Simulation summary

crystal  space group  system  expt.  functional  remark  result
Mo(S$_{0.8835}$Te$_{0.1165}$)$_{2}$  P6$_{3}$/mmc, no. 194  disordered solid solution  -  r2SCAN+rVV10  -  ⟨d$_{NN}$(Mo–S)⟩ 2.41 Å; ⟨d$_{NN}$(Mo–Te)⟩ 2.70 Å
PdVS2  P-6m2  (0001) surface, ending in S over V and, on the other side, ending in Pd over S  -  r²SCAN  -  avg. surface energy γ$_{s}$ 1.25 J m⁻²; directionally averaged mean tensile surface stress f -0.1 N/m
rhombohedral Al$_{4}$C$_{3}$  -  C$_{i}$ center, growth conditions giving the lowest defect formation energy  -  r2SCAN with HSE06 band edges  -  E$_{form}$ (E$_{F}$ at midgap) 3.60 eV
CuInSiS4  I-4  Al on Si's site  -  HSE06  -  acceptor ionization energy (0/1−) 0.48 eV; (0/1−) thermodynamic transition level below the conduction band edge 2.24 eV
Ca3Cu2Zn2P4  P-3m1  (01-13) surface, ending in Zn over P, from the bulk band edges  -  r²SCAN  -  IP 3.19 eV
stannite Cu2ZnGeS4  I-42m  Cu on Zn's site  -  r2SCAN with HSE06 band edges  -  acceptor ionization energy (0/1−) 0.09 eV; (0/1−) thermodynamic transition level below the conduction band edge 1.55 eV
orthorhombic ScLaO$_{3}$  -  V$_{O}$ migration, ion charge: -2, path: the easiest that leads in all three directions  -  r2SCAN on a learned potential's paths  -  migration barrier E$_{m}$ for 3D percolation 0.57 eV
Ca$_{3}$SeS$_{2}$ (10-11)  P-3m1, no. 164  terminated by a half layer of Se, with Ca beneath  -  r²SCAN  -  γ$_{surf}$ 0.76 J m⁻²
cerussite (PbCO3)  Pnma  interstitial O  -  HSE06  -  (2+/0) thermodynamic transition level above the valence band edge 0.92 eV; (2+/0) thermodynamic transition level below the conduction band edge 3.70 eV; (0/2−) thermodynamic transition level above the valence band edge 1.91 eV; (0/2−) thermodynamic transition level below the conduction band edge 2.72 eV
SrO$_{2}$H$_{2}$  Pnma, no. 62  V$_{H}$ center, multiplicity 4, Wyckoff letter c, fractional position 0.41, 0.25, 0.19  -  HSE06  -  (1+/0) thermodynamic transition level above the valence band edge 1.90 eV; donor ionization energy (1+/0) 4.02 eV; acceptor ionization energy (0/1−) 2.45 eV; (0/1−) thermodynamic transition level below the conduction band edge 3.47 eV
C20H26O16Zn2  P-1  (100) surface, ending in Zn over O  -  r2SCAN+rVV10  -  change in distance of the outermost Zn atoms from the slab midplane on relaxation -0.47 Å
zinc-blende Ge$_{0.5}$Si$_{0.5}$  F-43m, no. 216  Cd$_{Ge}$ center  -  r2SCAN with HSE06 band edges  -  number of singly occupied orbitals in the 0 charge state 2; number of singly occupied orbitals in the -1 charge state 1; number of singly occupied orbitals in the -2 charge state 0.00
NiAs-type magnesium telluride  -  Sm at the Mg position  -  r2SCAN+rVV10 with HSE06 band edges  4f levels left out  (1+/0) thermodynamic transition level above the valence band edge 1.50 eV; donor ionization energy (1+/0) 0.01 eV
C15 TiCo2  Fd-3m  dilute Bi solute  -  r²SCAN  it replaces Ti  solution enthalpy at the solid solubility limit 1.06 eV; ΔV on adding the solute 7.0 Å³ per solute atom
C$_{18}$H$_{16}$CoN$_{6}$O$_{2}$S$_{2}$  P-1, no. 2  -  -  HSE06  -  theoretical monolayer energy gap 2.95 eV
ScI$_{3}$  R-3, no. 148  Zr$_{Sc}$ center, growth conditions giving the lowest defect formation energy  -  r2SCAN+rVV10 with HSE06 band edges  -  formation energy (charge +1, Fermi level at VBM) -1.52 eV; formation energy (charge 0, Fermi level at VBM) 0.40 eV; formation energy (charge -1, Fermi level at VBM) 3.02 eV
(Ga$_{0.25}$Al$_{0.75}$)$_{2}$O$_{3}$  C2/m, no. 12  disordered solid solution  Ga0.5Al1.5O3 (alloy, R-3c): band gap = 7.88 eV (film, XPS energy-loss onset)  HSE06  -  theoretical band gap with SOC 5.74 eV; theoretical E$_{g}$ (direct) 5.98 eV; theoretical bandgap bowing coefficient b 1.26 eV
AlZn$_{2}$CuSe$_{4}$  I-42m, no. 121  neutral V$_{Zn}$ center, Zn-rich  -  r²SCAN  -  unrelaxed defect formation energy 2.83 eV
Ba2SrSnO  Imma  (101) surface, ending in Ba2Sn2 over Sr and, on the other side, ending in Sr over Ba2O2  -  r2SCAN+rVV10  -  avg. surface energy γ$_{s}$ 0.78 J m⁻²; directionally averaged mean tensile surface stress f 0.9 N/m
Al$_{4}$Cu$_{3}$Co (1 0 0)  P4/mmm, no. 123  CoCu$_{3}$-terminated, with 4 Al beneath  -  r²SCAN  -  workfunction 4.31 eV
MnCuSbO$_{6}$ (1 0 0)  P4$_{2}$nm, no. 102  terminated by 3 O, with CuMnSb, pattern: 1 of 2 that end so beneath, from the bulk band edges  -  HSE06  -  IP 8.82 eV
Pr$_{2}$O$_{2}$Te  I4/mmm, no. 139  V$_{O}$ center, growth conditions giving the lowest defect formation energy  -  r2SCAN with HSE06 band edges  further charges may be stable  E$_{form}$ (E$_{F}$ at midgap) -0.28 eV
ordered Hf$_{0.5}$Zr$_{0.5}$O$_{2}$  Pc, no. 7  Al$_{Hf}$–Y$_{Zr}$ pair, chemically ordered alloy  -  PBE0  -  binding energy ((Al$_{Hf}$–Y$_{Zr}$)$^{2-}$ from Al$_{Hf}^{1-}$ + Y$_{Zr}^{1-}$, isolated defects minus complex) -0.02 eV
SnRhCuS$_{4}$ (0 0 1)  Imma, no. 74  Cu-terminated, with Rh$_{2}$S$_{4}$ beneath, from the bulk band edges  -  r²SCAN  -  IP 5.45 eV
Mn$_{8}$CaS$_{16}$ (0001)  P-3m1, no. 164  terminated by 4 S, with 4 Mn beneath  -  r2SCAN+rVV10  -  workfunction 5.59 eV
PdBaF$_{4}$ (1 1 2)  I4/mcm, no. 140  F-terminated, with 2 F beneath  -  r²SCAN  -  change in distance of the outermost F atoms from the slab midplane on relaxation -0.18 Å
Zr$_{2}$BiSe$_{6}$  C2/m, no. 12  -  -  r2SCAN+rVV10  -  exfoliation energy per unit area 18.4 meV/Å²; E$_{exf}$ 81 meV/atom; interlayer binding energy for an energetically more favourable stacking 19.0 meV/Å²; Fermi-level DOS of the isolated layer 0.30 per eV per atom; monolayer work function 6.27 eV
YCs$_{3}$F$_{6}$ (1 1 2)  I4/mmm, no. 139  F-terminated, with 2 F beneath, from the bulk band edges  -  HSE06  -  CBM depth below vacuum 1.11 eV
IrGd$_{2}$O$_{6}$ (0 1 0)  P2$_{1}$2$_{1}$2$_{1}$, no. 19  Gd-terminated, with O beneath  -  r²SCAN  -  site-projected magnetic moment of the outermost Gd atoms 6.76 μB; site-projected magnetic moment of the outermost Ir atoms 1.07 μB
LiSrP  P63/mmc  (0001) surface, ending in half a plane of Sr over LiP, from the bulk band edges  -  HSE06  The ionisation energy lies outside the usual range, so it may be wrong  IP 1.75 eV
RbSbF$_{6}$ (10-11)  R-3, no. 148  terminated by a half layer of Rb, with F beneath, from the bulk band edges  -  HSE06  -  CBM depth below vacuum 1.88 eV
r-BS  R-3m  S vacancy, in the growth that favours it most  -  r2SCAN+rVV10 with HSE06 band edges  -  formation energy (charge +1, Fermi level at VBM) 3.60 eV; formation energy (charge 0, Fermi level at VBM) 3.97 eV; formation energy (charge -1, Fermi level at VBM) 5.69 eV; formation energy (charge -2, Fermi level at VBM) 6.58 eV; formation energy (charge -3, Fermi level at VBM) 9.97 eV; formation energy (charge -4, Fermi level at VBM) 13.24 eV